When BiCrO3 (monoclinic distorted perovskite, C2/c) is measured, the ordered moment is 2.55 μB (powder, for Cr, neutron diffraction). At the WC level, BiCrO3 in R-3c (remark: not the ground state) shows a largest local spin magnetic moment μ$_{spin}$ of 2.640 Bohr magnetons.

At the SevenNet-l3i5 (machine-learned potential) level, BaOs2O6 in P-31m shows a mean atomic volume of 15.6 Å3/atom.

Experimentally, unstrained CuAlS2 (chalcopyrite, I-42d) has a band gap of 3.5 eV (direct). According to HSE06 hybrid DFT, chalcopyrite copper aluminum disulfide (+3% biaxial strain in the (110) plane, other dimensions held) has a computed bandgap of 2.86 eV.

At the r2SCAN+SOC level, Cd$_7$Sn in No. 225 shows a mean atomic volume of 22.4 Å3/atom.

At the PBEsol+D3 level, Mg2STe in P3m1 shows a formation energy from the elements of -1.09 eV atom⁻¹.

According to DFT (PBEsol), HfNi2Cu in P4/mmm has a Debye temperature (elastic) of 370.8 K.

According to r2SCAN meta-GGA, GePb$_3$C$_3$Sn in No. 8 has a formation energy from the elements of 1.06 eV atom⁻¹.

According to MACE-MPA-0+D3(BJ) (machine-learned potential), ZrTiTe4Br4 in C2 has a bulk modulus K of 23 GPa.

According to SCAN, Li5PTe in P4/mmm has a mean atomic volume of 17.1 Å3/atom.

According to HSE06 hybrid DFT, HfTaTi$_2$N$_4$ in No. 65 (on the lattice of HfZrTi2N4) has a computed bandgap of 0.00 eV.

At the PET-OMat-S (machine-learned potential) level, LaPt$_4$Al$_3$ in No. 166 (+0.75% biaxial strain in the (11-20) plane) shows a mean atomic volume of 18.1 Å3/atom.

At the r2SCAN+D3(BJ) level, ZrMo$_2$S$_8$ in No. 164 shows an electron effective mass m* of 0.71 m0.

At the HSE06 hybrid DFT level, ordered Sn$_{0.5}$Si$_{0.25}$Ge$_{0.25}$O$_2$ in No. 119 shows a mean atomic volume of 10.9 Å3/atom.

According to mBEEF, ordered Ge$_{0.5}$Si$_{0.5}$C in No. 115 has a mean atomic volume of 11.0 Å3/atom.

At the r2SCAN meta-GGA level, Ti$_3$Nb$_2$Co in No. 123 shows a density of electronic states g(E) within roughly 0.4 eV on either side of the Fermi level of 1.186 states/eV per atom and a max. Γ phonon freq. (computed cell) of 285.1 cm⁻¹.

According to r2SCAN0, CaMnTe2O8 in C2/m has a total magnetic moment per atom of 0.25 μ_B/atom.

According to PBEsol+DMFT, Mn$_3$FeNi$_2$ in No. 123 has a maximum long-time d-shell magnetic moment in the paramagnetic phase of 3.499 Bohr magnetons and a maximum equal-time d-shell moment of 3.662 Bohr magnetons.

In experiments on WSnO4 (Pnna), the volume is 13.65 Å³/atom (diffraction). At the HSE06 hybrid DFT level, orthorhombic WSnO$_4$ shows a mean atomic volume of 13.9 Å3/atom.

According to DFT (PBEsol), ordered IrAsSe$_{0.75}$S$_{0.25}$ in No. 146 has an electron effective mass m* of 0.58 m0.

At the DFT (PBEsol) level, TaNiCu$_2$ in No. 99 shows a formation energy from the elements of -0.02 eV atom⁻¹.

According to HSE06 hybrid DFT, MoNb$_3$C$_2$N$_2$ in No. 156 has a formation energy from the elements of -0.70 eV atom⁻¹.

At the r2SCAN+D3(BJ) level, Cl (chlorine) in No. 14 (at 3 GPa) shows a softest optical mode frequency at q = 0 (negative if unstable) of 96.01 cm⁻¹.

At the DFT (PBEsol) level, BaAgSn in No. 187 shows a formation energy from the elements of -0.51 eV atom⁻¹.

At the optPBE-vdW level, ZrGeO$_4$ (zirconium germanate) in No. 141 shows a computed bandgap of 4.13 eV.

At the MACE-MPA-0 (machine-learned potential) level, ordered Zn$_{0.2}$Cd$_{0.8}$S$_{0.2}$Se$_{0.8}$ in No. 44 shows a mean atomic volume of 28.0 Å3/atom.

According to HSE06 hybrid DFT, Sr6SnGeNF in F-43m, no. 216 has a computed bandgap of 0.37 eV.

At the TM level, GaAlNP in No. 160 (+1% biaxial strain in the (0001) plane, other dimensions held) shows a strain energy E$_s$ of 2.254 meV/atom and a mean in-plane stress σ$_∥$ (positive = tensile) of 2.537 GPa.

At the r2SCAN meta-GGA level, Ti$_4$Pt$_4$Pb$_3$Si in No. 25 shows a hole eff. mass (directional harmonic avg.) of 0.661 m0.

At the DFT (PBEsol) level, ordered Ba$_{0.2}$Sr$_{0.8}$Te in No. 12 shows an average distance from Sr to its 6 nearest neighbors of 3.320 Å.

At the SCAN+rVV10 level, MgTiIrTl in No. 216 shows an electron effective mass m* of 2.26 m0.

At the DSH+SOC level, InGa$_6$P$_7$ in No. 160 (+2% biaxial strain in the (0001) plane, other dimensions held) shows a computed bandgap of 1.91 eV.

At the DFT (PBEsol) level, Mg2OS in Pmmn (at 4 GPa) shows a mean atomic volume of 13.3 Å3/atom.